{"formula": "Y2ScAlN4", "sg": "I4/mmm", "xc": "PBE", "bulk modulus [GPa]": 173}
{"formula": "CoNiSi6Ti", "sg": "Cm", "case": "Cu_Ni, 1 out of 4", "xc": "LDA", "substitution energy [eV]": 1.6}
{"formula": "rutile-type vanadium(II) fluoride", "xc": "LDA", "largest spin moment on one atom [μB]": 3.046}
{"formula": "La5YO9", "sg": "Cm", "case": "neutral La vacancy (site 1 of 5), 45-atom cell", "xc": "r2SCAN+D3(BJ)", "net spin moment of the cell [μB]": 3, "largest spin moment on one atom [μB]": 0.760}
{"formula": "Mg2SSe", "sg": "P-4m2", "case": "Br substituting for Se, 1 in 8", "xc": "r2SCAN", "lattice constant a [Å]": 4.115, "lattice constant c [Å]": 5.816, "mean distance from the doped site to its 4 nearest neighbours [Å]": 2.809, "change in volume per atom [%]": 1.251}
{"formula": "hafnium tetrachloride", "sg": "P2/c", "xc": "SevenNet-l3i5+D3(BJ) (machine-learned potential)", "volume [Å³/atom]": 27, "experiment": "volume 27.35 Å³/atom (diffraction)"}
{"formula": "gold", "sg": "Fm-3m", "case": "(111) surface, 7.1 Å thick", "xc": "PET-MAD-S 1.6 (machine-learned potential)", "surface energy [J/m2]": 0.8, "experiment": "Au (fcc, Fm-3m): mean surface energy 1.4 J/m²"}
{"formula": "antifluorite sodium selenide", "case": "(110) surface, 4.8 Å thick", "xc": "r2SCAN", "calculated smallest direct gap [eV]": 2.704}
{"formula": "InSb2ScTe6", "case": "neutral V_Te (site 3 of 6) in a sheet, periodic cell with 20 atoms", "xc": "PBE", "remark": "doubtful", "work function [eV]": 4.3}
{"formula": "GeO4Si", "sg": "C2221", "xc": "PBE0@PBE", "calculated smallest direct gap [eV]": 7.177}
{"formula": "Sc4Te2VZr2", "sg": "Amm2", "xc": "r2SCAN", "density [g/cm³]": 5.482, "mean distance to the nearest neighbour [Å]": 2.867, "lattice constant a [Å]": 3.908, "lattice constant b [Å]": 13.30, "lattice constant c [Å]": 7.790, "mean distance from Zr to its 2 nearest neighbours [Å]": 2.671}
{"formula": "Sn2TiZr", "sg": "Pmn21", "xc": "PBEsol", "lattice constant a [Å]": 4.229, "lattice constant b [Å]": 7.152, "lattice constant c [Å]": 5.564, "density [g/cm³]": 7.432, "mean distance to the nearest neighbour [Å]": 2.797, "shortest distance between two atoms [Å]": 2.764}